Calculated properties

Formula, Space group, System, Method, Volume [Å³/atom], expt.
orthorhombic PtSi, Pnma, (001) in-plane biaxial strain of +1%, DFT-PBE, 15.5, unstrained PtSi (Pnma): volume 14.79 Å³/atom (diffraction)